{"formula": "monoclinic GaAlInSe3", "sg": "Cm", "xc": "r²SCAN+D3(BJ)", "volume per atom [Å^3/atom]": 26.4}
{"formula": "cubic InCuPtHf", "sg": "F-43m", "xc": "DFT (r2SCAN)", "volume per atom [Å^3/atom]": 17.0}
{"formula": "tetragonal Cs2GeBr4ClI", "sg": "I4mm", "xc": "DFT (PBEsol)", "volume per atom [Å^3/atom]": 34.6}
{"formula": "triclinic Sn4SiCGe4", "sg": "P1", "xc": "DFT (r2SCAN)", "volume per atom [Å^3/atom]": 23.9}
{"formula": "rhombohedral Y2SiSe", "sg": "R-3m", "xc": "PET-OMat-S (machine-learned potential)", "volume per atom [Å^3/atom]": 24.8}
{"formula": "monoclinic Cu2Ag7", "sg": "C2/m", "xc": "r²SCAN+SOC", "volume per atom [Å^3/atom]": 16.0}
{"formula": "orthorhombic Zn4CdSe4Te", "sg": "Imm2", "xc": "DFT (PBEsol)", "volume per atom [Å^3/atom]": 24.5}
{"formula": "BaSrMg2In6", "sg": "C222", "xc": "BLYP", "volume per atom [Å^3/atom]": 31.7}
{"formula": "ZrB12", "sg": "Fm-3m", "observed": "volume = 7.81 Å³/atom (140 K, diffraction)", "xc": "DFT (PBEsol)", "volume per atom [Å^3/atom]": 7.7}
{"formula": "Hg2Mg2Zn2SSe5", "sg": "Cm", "xc": "hybrid DFT (HSE06)", "volume per atom [Å^3/atom]": 25.6}
{"formula": "monoclinic V2Te3", "sg": "C2/m", "xc": "rVV10", "volume per atom [Å^3/atom]": 24.7}
{"formula": "monoclinic AgCNS", "observed": "volume = 18.00 Å³/atom (293 K, diffraction)", "xc": "DFT (r2SCAN)", "volume per atom [Å^3/atom]": 17.8}
{"formula": "Li2TlI3", "sg": "P-4m2", "xc": "WC", "volume per atom [Å^3/atom]": 33.8}
{"formula": "orthorhombic Cu6Au5Pt", "sg": "Immm", "xc": "EAM (force field)", "volume per atom [Å^3/atom]": 14.1}
{"formula": "tetragonal TiGeO4", "sg": "I-4m2", "xc": "DFT (r2SCAN)", "volume per atom [Å^3/atom]": 11.0}
{"formula": "monoclinic ZnMg3S3Te", "sg": "Pm", "xc": "PET-MAD-S 1.6 (machine-learned potential)", "volume per atom [Å^3/atom]": 24.2}
{"formula": "tetragonal SnZn2Se4", "sg": "P-42m", "xc": "DFT (r2SCAN)", "volume per atom [Å^3/atom]": 25.6}
{"formula": "rhombohedral BiAu3Na2RbSb", "sg": "R3m", "xc": "HSE12", "volume per atom [Å^3/atom]": 28.1}
{"formula": "monoclinic KIBr", "sg": "C2/m", "xc": "DFT (PBEsol)", "volume per atom [Å^3/atom]": 45.1}
{"formula": "BaSnZnSb2", "sg": "Cmc21", "xc": "DFT (r2SCAN)", "volume per atom [Å^3/atom]": 31.8}
{"formula": "Ti2RhSi2", "sg": "C2/m", "xc": "DFT (PBEsol)", "volume per atom [Å^3/atom]": 14.6}
{"formula": "monoclinic SnTi2Ca2O8", "sg": "C2/m", "xc": "rigid-ion Morse (force field)", "volume per atom [Å^3/atom]": 13.1}
{"formula": "Ti10SiGe", "sg": "C2/m", "xc": "DFT (PBEsol)", "volume per atom [Å^3/atom]": 15.8}
{"formula": "orthorhombic CuCs2As", "sg": "Cmcm", "xc": "MS-PBEl", "volume per atom [Å^3/atom]": 37.2}